According to r²SCAN, rock-salt UO has a formation energy of -2.6 eV/atom.

At the r2SCAN-L level, Zr₅Ge₃ in P6₃/mcm shows a formation energy of -0.8 eV/atom.

According to optB86b-vdW, monoclinic LiBO₂ has a formation energy of -2.5 eV/atom. In the lab, LiBO2 (P21/c) shows a formation enthalpy of -1032.2 kJ/mol (298.15 K).

According to PBE+D3, vacancy-ordered double perovskite Rb₂TeBr₆ has a formation energy of -1.1 eV/atom.

At the r2SCAN+rVV10 level, delafossite CoPdO₂ shows a formation energy of -1.1 eV/atom.

At the B3LYP level, monoclinic double perovskite Sr₂InNbO₆ shows a formation energy of -2.8 eV/atom.

According to B3LYP, SrIn₂O₄ in Pnma has a formation energy of -2.1 eV/atom.

According to RPA, hexagonal ErSi₂ (r2SCAN-optimized structure) has a formation energy of -0.5 eV/atom.

According to revPBE, SrMgSnSe₄ in Fdd2 has a formation energy of -1.1 eV/atom.

According to RPBE, BaMn₂As₂ in I4/mmm has a formation energy of -0.7 eV/atom.

According to vdW-DF2, cubic CaF₂ has a formation energy of -4.3 eV/atom. In the lab, it shows a formation enthalpy of -1220 kJ/mol (298 K).

According to r2SCAN+D4, rubidium-intercalated graphite (RbC₈) has a formation energy of 0.0 eV/atom. In the lab, RbC8 (Fddd) shows a formation enthalpy of -48.5 kJ/mol (from graphite and excess metal).

At the LAK level, CaNb₂O₆ in Pbcn shows a formation energy of -3.2 eV/atom. Experimentally, it has a formation enthalpy of -2675.2 kJ/mol (298 K).

According to optB86b-vdW, CuN₃ in I4₁/a has a formation energy of 0.5 eV/atom. In experiments on it, the formation enthalpy is 66.7 kcal/mol, or 0.723 eV/atom (298 K, azide).

According to HSE06, Li₂In₂GeSe₆ in Cc has a formation energy of -0.8 eV/atom.

At the rev-vdW-DF2 level, GdPt2 in Fd-3m shows a formation energy of -1.1 eV/atom. Measurements on it find a formation enthalpy of -299.9 kJ/mol (powder, direct synthesis calorimetry).

At the r2SCAN+D4 level, rhombohedral perovskite CsGeBr₃ shows a formation energy of -1.2 eV/atom.

According to r2SCAN+D4, Ba₆SbB₃S₁₂ in P2₁/c has a formation energy of -1.7 eV/atom.

According to MACE-MPA-0 (a learned potential that was trained on PBE), at its own relaxed structure and not DFT's, orthorhombic BaBr2 in Pnma has a formation energy of -2.2 eV/atom. In experiments on it, the formation enthalpy is -180.38 kcal/mol (298 K).

According to r2SCAN+rVV10, LaB4 in P4/mbm has a formation energy of -0.6 eV/atom.

According to PBEsol, γ-TiAl has a formation energy of -0.4 eV/atom. Measurements on TiAl (P4/mmm) find a formation enthalpy of -72.7 kJ/mol.

At the r2SCANh level, orthorhombic LiInS₂ shows a formation energy of -1.2 eV/atom.

According to HSE06+D3, BiTeI in P3m1 has a formation energy of -0.4 eV/atom. As measured, it has a formation enthalpy of -82.58 kJ/mol (298 K, EMF data of Aliev and Babanly 2008).

According to r²SCAN, CeIr₂ in Fd-3m has a formation energy of -0.8 eV/atom.